First-principles data

| compound | space group | system | functional | remark | highest zone-center phonon frequency [cm-1] | expt. |
|---|---|---|---|---|---|---|
| Ta3Mo3N4 | P4mm | +1% uniaxial strain along [110] | GGA-PBE | without LO-TO splitting | 595 | - |
| gallium antimonide | - | constrained to the GaBi lattice | LDA | without LO-TO splitting | 194 | GaSb (F-43m): highest zone-centre phonon 226 cm⁻¹ (by Raman scattering, on a bulk sample) |
| CuAu-ordered Al₀.₅Ga₀.₅As | P4̄m2 | - | GGA-PBE | without LO-TO splitting | 358 | - |
| wurtzite gallium arsenide | - | +1.5% biaxial strain parallel to (0001) | GFN1-xTB (tight binding) | without LO-TO splitting | 207 | GaAs (P63mc): highest zone-centre phonon 267 cm⁻¹ (nanostructure, Raman scattering at room temperature) |
| boron antimonide | - | free-standing 2D crystal | PET-OMat-S+D3(BJ) (machine-learned potential) | without LO-TO splitting | 703 | - |
| L10 NiFe | - | - | EAM (force field) | without LO-TO splitting | 297 | - |
| NiCo₂Rh | Pmm2 | - | PET-OMat-S (machine-learned potential) | without LO-TO splitting | 273 | - |
| Ruddlesden-Popper barium orthoplumbate | I4/mmm | applied [001]–[110] shear of +1.8% | GGA-PBE | without LO-TO splitting | 519 | - |